r²SCAN+rVV10 predicts that B2 RbBr has a bulk modulus B0 of 20 GPa. Experimentally, it has a bulk modulus of 16.3 GPa (extrapolated to zero pressure, where this structure is unstable, at 300 K, by x-ray diffraction under compression, on a polycrystal). DFT (r2SCAN) gives BaCuTiS3 (Cmcm) a bulk modulus B0 of 68 GPa. r²SCAN+rVV10 predicts that CsBe2(BO3)F2 (R32) has a bulk modulus B0 of 61 GPa. DFT (r2SCAN) gives YNi2Al3 (Cmcm) a bulk modulus B0 of 112 GPa. DFT-PBE predicts that intermetallic MgGa4 (No. 71) has a bulk modulus B0 of 48 GPa. DFT-PBE predicts that HoNiO3 (Pnma) has a bulk modulus B0 of 182 GPa. DFT-PBE predicts that lanthanum iridium aluminum silicide (LaIr2AlSi) (No. 107) has a bulk modulus B0 of 135 GPa. DFT (r2SCAN) gives titanium iron ruthenium germanide (TiFeRuGe) (No. 216) a bulk modulus B0 of 237 GPa.